Simulation summary

We ran SCAN+rVV10 on Mo3S2SeTe3 [Cm] (at 4 gigapascals) and found that its calculated VBM–CBM gap is 0.57 eV.
We ran r2SCAN on ZrSnPtTe6 [Cm] and found that its calculated VBM–CBM gap is 0.00 eV.
Experiment gives Ba2ScSbO6 (Fm-3m) a band gap of 4.2 eV (powder, diffuse reflectance). We ran evGW@r²SCAN on double perovskite Ba2ScSbO6 and found that its calculated VBM–CBM gap is 6.59 eV.
We ran r2SCAN on Ba2HgGe [Fm-3m] and found that its calculated VBM–CBM gap is 0.00 eV.
Measurements on unstrained BeO (P63mc) find a band gap of 10.5 eV. We ran PBE0 on wurtzite BeO [P63mc] (+1.5% biaxial strain in the (11-20) plane, other dimensions held) and found that its calculated VBM–CBM gap is 9.93 eV.
When WMo2Ru2 [Fmm2] is calculated with HSE06, the calculated VBM–CBM gap is 0.00 eV.
Experiment gives CsTaN2 (Fd-3m) a band gap of 2.2 eV (powder, diffuse reflectance). We ran r2SCAN on filled beta-cristobalite-type CsTaN2 [Fd-3m] and found that its calculated VBM–CBM gap is 2.52 eV.
As measured, unstrained Ta3Au (A15, Pm-3n) has a band gap of 0 eV (a metal, no gap). We ran PBEsol on A15 Ta3Au (biaxial ε∥ = -0.5%, (001) plane) and found that its calculated VBM–CBM gap is 0.00 eV.
We ran HSE06 on CrN [I4/mmm] (remark: doubtful) and found that its calculated VBM–CBM gap is 1.21 eV.
We ran r2SCAN on Cu4PtAl5 [P4/mmm] (on the lattice of Ir4PtAl5) and found that its calculated VBM–CBM gap is 0.00 eV.
When BaPtInSn2 [Imm2] (+1.6% biaxial strain in the (001) plane, other dimensions held) is calculated with rev-vdW-DF2, the calculated VBM–CBM gap is 0.00 eV.
When Al5P2As2Bi [R3m] is calculated with MS0 (remark: doubtful: so small a gap may close between the k-points), the calculated VBM–CBM gap is 0.06 eV.